Task: estimate the r2SCAN result for akimotoite (magnesium metasilicate) in R-3.
Answer: G_VRH 136.7 GPa, polycrystalline Young's modulus (Hill) 338.5 GPa, C11 470.0 GPa, C12 153.7 GPa, C13 83.60 GPa and C33 382.9 GPa
Experiment gives MgSiO3 (R-3) a shear modulus of 130 GPa (Brillouin scattering), a C11 of 472 GPa (ilmenite structure, 298 K), a C12 of 168 GPa (ilmenite, single crystal), a C13 of 70 GPa (ilmenite, single crystal) and a C33 of 368 GPa (single crystal, Brillouin spectroscopy at room conditions). Experiment gives MgSiO3 (phase not stated) a Young's modulus of 90 GPa (ceramic).